First-principles data

HfTiO4 (space group P-4m2) by DFT (PBE) (remark: doubtful: it includes the strain energy of another functional's geometry) → ΔE_f -3.2 eV/atom [experiment: HfTiO4 (orthorhombic alpha-PbO2 type, disordered, Pbcn): formation enthalpy -2034 kJ/mol, or -3.513 eV/atom (powder, 298 K, oxide-melt solution calorimetry with tabulated oxide enthalpies)]
monoclinic Ga7AlP3As5 (space group Pm, #6), (001) biaxial strain, ε = -1% by DFT (PBEsol) → longest Al–neighbour distance in the first coordination sphere 2.427 angstrom, strain component in the direction normal to (001) 0.477 %